{"formula": "WZ gallium(III) arsenide", "xc": "DFT-PBE", "remark": "without LO-TO splitting", "highest Γ-point phonon frequency [cm⁻¹]": 258, "observed": "GaAs (P63mc): highest zone-centre phonon = 267 cm⁻¹ (nanostructure, Raman scattering at room temperature)"}
{"formula": "ordered ZnSe0.5S0.5", "sg": "P3m1, no. 156", "case": "P3m1 ordering, 38% unlike pairs", "xc": "Stillinger-Weber (force field)", "total energy with respect to the P3m1 configuration with 25% unlike-atom pairs [meV atom⁻¹]": 1.122}
{"formula": "Ru2NbVN4", "sg": "Cm", "case": "+2.4% biaxial strain in the (001) plane", "xc": "DFT-PBE", "V/N [Å³ per atom]": 10.3}
{"formula": "WSO6", "sg": "P4/mmm", "case": "at 3 GPa", "xc": "DFT-PBEsol", "V/N [Å³ per atom]": 11.9}
{"formula": "CoAgCu", "sg": "P3m1", "xc": "DFT-PBEsol", "net magnetization [μB/atom]": 0.00}
{"formula": "Ta4FeS8", "sg": "F-43m, no. 216", "xc": "DFT-r2SCAN", "remark": "doubtful: it includes the strain energy of another functional's geometry", "ΔHf [eV per atom]": -1.07}
{"formula": "Hf2NiCu", "sg": "Amm2, no. 38", "case": "(001) in-plane biaxial strain of +1%", "xc": "DFT-PBEsol", "remark": "doubtful", "lattice strain Δd/d0 of the (001) planes [%]": -0.986}
{"formula": "rock-salt scandium monosulfide", "sg": "Fm-3m, no. 225", "case": "(111) in-plane biaxial strain of +3%", "xc": "DFT-PBE", "frequency of the lowest Γ-point optical mode (negative values denote imaginary frequencies) [cm⁻¹]": 283.2}
{"formula": "ordered Hf0.25Ti0.75O2", "sg": "Pm, no. 6", "case": "(001) in-plane biaxial strain of -1%", "xc": "DFT-PBEsol", "longest Hf–neighbour distance in the first coordination sphere [angstrom]": 2.114, "lattice strain Δd/d0 of the (001) planes [%]": 1.243}
{"formula": "IrCoNiSi6", "sg": "P3m1, no. 156", "xc": "DFT-PBE", "calculated band gap [eV]": 0.00}
{"formula": "Sr2BiNbO6", "sg": "Pmm2, no. 25", "xc": "DFT-HSE06", "calculated Eg (direct) [eV]": 2.976}
{"formula": "SnSrTa2O6", "sg": "P4/mmm, no. 123", "xc": "MACE-MPA-0 (machine-learned potential)", "ΔHf [eV per atom]": -2.60}
{"formula": "LaScSi2O7", "sg": "C2", "xc": "DFT-PBEsol", "ΔHf [eV per atom]": -3.27}
{"formula": "CoRuGeSi", "sg": "P4mm", "case": "-2% biaxial strain in the (110) plane", "xc": "DFT-r2SCAN", "V/N [Å³ per atom]": 12.5}
{"formula": "wurtzite cadmium telluride", "xc": "revPBE", "V/N [Å³ per atom]": 37.7, "observed": "CdTe (F-43m): volume = 34.01 Å³/atom (diffraction)"}
{"formula": "ordered Si0.5Ge0.5", "sg": "P-6m2, no. 187", "case": "under 0.5 GPa", "xc": "SCAN", "V/N [Å³ per atom]": 21.2}
{"formula": "LuCuPF", "sg": "R3m, no. 160", "xc": "optB88-vdW", "calculated Eg (direct) [eV]": 0.609}
{"formula": "ScPb2NbO6", "sg": "Amm2", "xc": "DFT-PBE", "cell length a [angstrom]": 8.107, "b [angstrom]": 5.888, "unit-cell edge length c [angstrom]": 6.024, "density ρ [g/cm^3]": 7.487, "average nearest-neighbor distance ⟨dNN⟩ [angstrom]": 2.042}
{"formula": "ordered Sn0.25Si0.75O2", "sg": "Cmmm, no. 65", "case": "chemically ordered, Cmm2", "xc": "DFT-PBEsol", "V/N [Å³ per atom]": 8.9}
{"formula": "half-Heusler ZrCoBi", "case": "+1.5% axial strain along [110] at fixed cross-section", "xc": "GW (G0W0 from PBE)", "calculated Eg (direct) [eV]": 1.758}
{"formula": "Ga (gallium)", "sg": "Im-3m, no. 229", "xc": "DFT-PBEsol", "mean density of states in a window of roughly ±0.2 eV centred on EF [states/eV per atom]": 0.400, "relative energy E_rel (reference: I-43d structure) [meV atom⁻¹]": 22.85}
{"formula": "ScAu2FeO4", "sg": "C2/m, no. 12", "case": "(001) in-plane biaxial strain of +0.5%", "xc": "SevenNet-0 (machine-learned potential)", "V/N [Å³ per atom]": 13.7}
{"formula": "ordered Sn0.125Si0.375Ge0.5", "sg": "P-43m, no. 215", "xc": "GFN1-xTB (tight binding)", "frequency of the lowest Γ-point optical mode (negative values denote imaginary frequencies) [cm⁻¹]": 50.77}
{"formula": "ScCrGe2", "sg": "Cmcm", "xc": "DFT-PBEsol", "V/N [Å³ per atom]": 17.5}
{"formula": "ordered W0.5Mo0.5SSe", "case": "sheet, biaxial strain ε∥ = +1.5%", "xc": "HSE06@PBE", "calculated band gap [eV]": 2.00}
{"formula": "LuNi2B2C (lutetium nickel borocarbide)", "sg": "I4/mmm, no. 139", "case": "under 4 GPa", "xc": "DFT-PBEsol", "mean density of states in a window of roughly ±0.2 eV centred on EF [states/eV per atom]": 0.484}
{"formula": "SnSeTe", "case": "sheet, biaxial strain ε∥ = +2.4%", "xc": "DFT-r2SCAN", "remark": "doubtful", "ionization potential (IP) [eV]": 5.62}
{"formula": "CSi2", "sg": "P-3m1, no. 164", "xc": "DFT-PBEsol", "V/N [Å³ per atom]": 12.8}
{"formula": "VSnSb", "sg": "Fddd, no. 70", "xc": "DFT-PBE", "ΔHf [eV per atom]": -0.10}
{"formula": "ordered Zr0.5Ti0.5O2", "sg": "C2/m, no. 12", "case": "uniaxially strained by +2.4% along [010]", "xc": "MACE-MPA-0+D3(BJ) (machine-learned potential)", "strain energy per atom [meV atom⁻¹]": 4.491, "axial stress under uniaxial loading (tensile positive) [GPa]": 4.424}
{"formula": "ordered Cs0.6K0.4Cl", "sg": "P4/mmm, no. 123", "xc": "PET-MAD-S 1.6 (machine-learned potential)", "remark": "without LO-TO splitting", "highest Γ-point phonon frequency [cm⁻¹]": 180}
{"formula": "Mo3Se4Te2", "sg": "P-3m1, no. 164", "xc": "rev-vdW-DF2", "ΔHf [eV per atom]": -0.32}